antifluorite dilithium telluride, at 1 GPa by DFT (PBEsol) -> electron effective mass 0.34 m0
BrI<sub>2</sub>PbRb [#47], at 1.5 GPa by DFT (PBEsol) -> electron effective mass 0.22 m0
GeHf<sub>2</sub>O<sub>6</sub> [#21] by DFT (PBE) -> electron effective mass 0.64 m0
aluminum orthotantalate [#12], -2.25% uniaxial strain along [010], other dimensions held by r2SCAN meta-GGA (remark: doubtful) -> electron effective mass 1.27 m0
cubic perovskite strontium titanium oxide by DFT (PBEsol) -> electron effective mass 0.54 m0; vs experiment: electron mass 1.5 mₑ (a cyclotron mass, at a low temperature, by quantum oscillations, on electron-doped single crystals)
CdSSeZn [#25] by GLLB-SC -> electron effective mass 0.14 m0
baddeleyite-type hafnium dioxide by DFT (PBEsol) -> electron effective mass 1.25 m0
BeCd<sub>2</sub>Se<sub>4</sub>Zn [#6], -0.75% biaxial strain in the (100) plane by revPBE -> electron effective mass 0.11 m0
In<sub>8</sub>SSe<sub>6</sub>Te [#8], -1.6% biaxial strain in the (100) plane by r2SCAN+D3(BJ) -> electron effective mass 0.14 m0
CsF<sub>6</sub>InPb<sub>2</sub> [#146] by DFT (PBE) -> electron effective mass 0.86 m0
laurionite (ClHOPb), +4.5% shear strain between [001] and [010] by rev-vdW-DF2 -> electron effective mass 0.85 m0
AlInGa2S6 [R3], +3% uniaxial strain along [11-20], other dimensions held by DFT-LDA -> electron effective mass 0.10 m0
BaSrHf2O6 [Amm2] by DFT (PBEsol) -> electron effective mass 0.47 m0
Ag<sub>2</sub>BaO<sub>2</sub> [#141], +0.5% biaxial strain in the (110) plane by PW91 (remark: doubtful: the differences between the cells may be largely numerical noise or rounding) -> electron effective mass 0.75 m0
Tl2Ga2S3Se [Pm] by DFT (PBE) -> electron effective mass 0.38 m0
Mg<sub>3</sub>O<sub>4</sub>Zn [#8] by DFT (PBEsol) -> electron effective mass 0.31 m0